Simulation summary

Task: estimate the HSE06+D3 result for hP12-WB2 (P63/mmc).
Answer: shear modulus (isotropic average) 270 GPa, isotropic Young's modulus 650 GPa, isotropic Poisson's ratio 0.205, elastic constant C11 684 GPa, elastic constant C12 159 GPa and elastic constant C13 206 GPa

Experiment gives AlSb (F-43m) a formation enthalpy of -12.44 kcal/mol (sphalerite, 298 K, extrapolated from 800 K with constant ΔCp, solid-electrolyte emf).
Task: estimate the DFT-LDA result for AlSb (F-43m, cubic).
Answer: formation enthalpy -0.15 eV atom⁻¹

Experiment gives PtSb2 (Pa-3) a = 6.44 Å.
Task: estimate the r²SCANh result for pyrite-type PtSb2 (Pa-3, cubic).
Answer: a-axis lattice constant 6.476 Å

Measurements on Bi2S3 (Pnma) find a band gap of 1.3 eV (298 K).
Q: What does r²SCANh give for bismuthinite (Bi2S3) (Pnma, orthorhombic)?
A: The theoretical energy gap is 2.19 eV.